Computed values

formula  symmetry  system  theory  remark  result  experiment
PbFCl-type ZrOS  -  -  DFT (r2SCAN)  -  cell volume per atom 14 Å^3/atom  ZrOS (P213): volume = 15.40 Å³/atom (diffraction)
Sb₂STe₂  -  2D form, +0.75% biaxial strain in its plane  LAK  -  E(ε) − E(0) 0.818 meV/atom; mean in-plane stress (σxx + σyy)/2 (negative in compression) 0.568 N/m  -
BaFe₂HfO₆  No. 155  -  MACE-MPA-0 (machine-learned potential)  without LO-TO splitting  highest phonon wavenumber at q = 0 (without LO–TO splitting) 646 1/cm  -
MgSnO₃  No. 221  -  DFT (PBEsol)  -  calculated minimum direct band gap 1.788 eV  -